## CaMgZn2Al2 in P-3m1
MACE-MPA-0 (machine-learned potential) results
remark: without LO-TO splitting
highest zone-center phonon frequency: 257 cm-1

## tetragonal Ba2YTaO6
DFT (PBEsol) results
remark: without LO-TO splitting
highest zone-center phonon frequency: 802 cm-1

## ordered PbS0.2Se0.6Te0.2 in I4mm
DFT (r2SCAN) results
remark: without LO-TO splitting
highest zone-center phonon frequency: 202 cm-1

## NbMoSi4 in C2/m, at 3 gigapascals
SevenNet-l3i5 (machine-learned potential) results
remark: without LO-TO splitting
highest zone-center phonon frequency: 464 cm-1

## Ba2SrWO6 in Fm-3m, with the lattice vectors of Ba2SrSeO6
r2SCAN+D3(BJ)-ATM results
remark: without LO-TO splitting
highest zone-center phonon frequency: 934 cm-1

## Y2O3 in P63/mmc
DFT (LDA) results
remark: without LO-TO splitting
highest zone-center phonon frequency: 608 cm-1
experimental value: Y2O3 (Ia-3): highest zone-centre phonon = 592 cm⁻¹ (powder, Raman)

## tetragonal TiIr
GAM results
remark: without LO-TO splitting
highest zone-center phonon frequency: 238 cm-1

## SOCl2 in P21/m, at 2 gigapascals
r2SCAN+D3(BJ) results
remark: without LO-TO splitting
highest zone-center phonon frequency: 1247 cm-1

## ordered In0.75Ga0.25P0.75As0.25 in Pm, at 4 gigapascals
DFT (PBEsol) results
remark: without LO-TO splitting
highest zone-center phonon frequency: 370 cm-1

## Cd2PbS2Te in P3m1, with the lattice vectors of Cd2HgS2Te
DFT (r2SCAN) results
remark: without LO-TO splitting
highest zone-center phonon frequency: 316 cm-1

## PtO2 in R-3m
rVV10 results
remark: without LO-TO splitting
highest zone-center phonon frequency: 538 cm-1
experimental value: PtO2 (α, P-3m1): highest zone-centre phonon = 560 cm⁻¹ (Eg, highest of Raman-active modes only, Raman scattering)

## Co4Ni in Immm
PET-OMat-S (machine-learned potential) results
remark: without LO-TO splitting
highest zone-center phonon frequency: 243 cm-1

## CsSnBr3 in I4/mcm
DFT (PBEsol) results
remark: without LO-TO splitting
highest zone-center phonon frequency: 151 cm-1

## Zr3STe5 in P3m1
r2SCAN+rVV10 results
remark: without LO-TO splitting
highest zone-center phonon frequency: 277 cm-1

## K2PbI4 in C2/m, with the lattice vectors of Rb2PbI4
DFT (PBEsol) results
remark: without LO-TO splitting
highest zone-center phonon frequency: 100 cm-1

## RhPt5 in Cmmm
DFT (r2SCAN) results
remark: without LO-TO splitting
highest zone-center phonon frequency: 198 cm-1

## ordered GaSb0.75P0.25 in P-43m
CHGNet 0.3.0 (machine-learned potential) results
remark: without LO-TO splitting
highest zone-center phonon frequency: 211 cm-1

## YNbO4 in F-43m
hybrid DFT (HSE06) results
remark: without LO-TO splitting
highest zone-center phonon frequency: 975 cm-1
experimental value: YNbO4 (M fergusonite (monoclinic), C2/c): highest zone-centre phonon = 832 cm⁻¹ (Raman-active modes only, Raman spectroscopy)

## CuAl2-type In2Cu, strained +1.5% in shear between [001] and [100]
HISS results
remark: without LO-TO splitting
highest zone-center phonon frequency: 174 cm-1

## Cd2SSe in Pmc21
DFT (r2SCAN) results
remark: without LO-TO splitting
highest zone-center phonon frequency: 272 cm-1

## Ga2TaAsO8 in Cmmm, -1.2% biaxial strain in the (010) plane
DFT (r2SCAN) results
remark: without LO-TO splitting
highest zone-center phonon frequency: 919 cm-1

## TiLi2 in P6/mmm
DFT (PBEsol) results
remark: without LO-TO splitting
highest zone-center phonon frequency: 391 cm-1

## RbLiSnCl6 in P312, +0.8% biaxial strain in the (0001) plane
PET-OMat-S+D3(BJ) (machine-learned potential) results
remark: without LO-TO splitting
highest zone-center phonon frequency: 310 cm-1

## WCl6 in R-3, at 8 GPa
HSE06+D3 results
remark: without LO-TO splitting
highest zone-center phonon frequency: 453 cm-1
experimental value: WCl6 (R-3) at ambient pressure: highest zone-centre phonon = 409 cm⁻¹ (powder, 295 K, FT-Raman)

## Ta3VMo2 in P4/mmm
DFT (PBEsol) results
remark: without LO-TO splitting
highest zone-center phonon frequency: 246 cm-1

## ScSbFe2O6 in R3
DFT (PBEsol) results
remark: not the ground state; without LO-TO splitting
highest zone-center phonon frequency: 549 cm-1

## PbCdBr2I2 in C2/m, +3.38% shear strain between [010] and [001]
rVV10 results
remark: without LO-TO splitting
highest zone-center phonon frequency: 129 cm-1

## SrHgSi in P63/mmc, uniaxially strained by +2.4% along [0001]
PET-MAD-S 1.6 (machine-learned potential) results
remark: without LO-TO splitting
highest zone-center phonon frequency: 246 cm-1

## BaGe2Te3 in P-3m1
DFT (r2SCAN) results
remark: without LO-TO splitting
highest zone-center phonon frequency: 156 cm-1

## Cs2TeN2 in R-3m
MACE-MPA-0 (machine-learned potential) results
remark: without LO-TO splitting
highest zone-center phonon frequency: 2153 cm-1

## Y2ZnPt3 in R-3m
hybrid DFT (HSE06) results
remark: without LO-TO splitting
highest zone-center phonon frequency: 246 cm-1

## HfAs in P4/nmm
DFT (r2SCAN) results
remark: doubtful; without LO-TO splitting
highest zone-center phonon frequency: 230 cm-1